Ca2OSb2Sr2 (I4/mmm, #139), temp. 300 K | r²SCAN+rVV10 | phonon frequency below which 50% of the heat is carried for a grain size of 100 nm: 79 cm⁻¹ | phonon frequency below which 90% of the heat is carried for a grain size of 100 nm: 211 cm⁻¹
AlAs2LiO7 (C2, #5) | r2SCAN (remark: signs depend on the cell's orientation) | d23 (SHG): 1.20 pm/V | d16 (SHG): 1.16 pm/V | d14 (SHG): -0.57 pm/V | d22 (SHG): -0.49 pm/V
L21 GaMnRu2 | r2SCAN | α_V/3 at 300 K: 9.1 ppm/K | average linear thermal expansion coefficient between 300 and 1000 K: 9.9 ppm/K | fully quasi-harmonic thermal expansion coefficient at 300 K: 9.6 ppm/K | electronic contribution to the thermal expansion coefficient: 0.2 ppm/K | Grüneisen parameter γ at 300 K: 2.05 | (∂P/∂T)_V at 300 K: 6.0 MPa/K
ZnAlPS (R3m) | r2SCAN | large-polaron binding energy for holes: 32 meV | Fröhlich binding energy for electrons: 25 meV
ErAl3(BO3)4 (R32) | r2SCAN | maximum phonon frequency: 1468 cm⁻¹ | highest zone-center longitudinal optical phonon frequency: 1468 cm⁻¹ | arithmetic mean of the phonon frequencies: 587 cm⁻¹ | Debye temperature from the mean lattice vibrational frequency: 1125 K | maximum phonon gap: 204 cm⁻¹ | zero-point energy: 109.1 meV atom⁻¹
calcium magnesium fluoride (CaMgF4) (C2/c, #15), temp. 600 K | r2SCAN | third- to second-order force ratio F_3/F_2 in percent at classical thermal displacements: 27 | Γ_4ph as a percentage of Γ_total for heat-carrying phonons: 15 | tunnelling contribution as a percentage of thermal conductivity: 35
bismuth bromide (BiBr3) (C2/m, #12) | r²SCAN+rVV10 | average volume per atom: 35.3 Å³ per atom [measured: volume 36.37 Å³/atom (diffraction)]
KLaP2S6 (P21/c, #14) | r2SCAN | average vibrational frequency of the potassium atoms: 101 cm⁻¹ | average vibrational frequency of the lanthanum atoms: 99 cm⁻¹ | average vibrational frequency of the phosphorus atoms: 418 cm⁻¹ | average vibrational frequency of the sulfur atoms: 235 cm⁻¹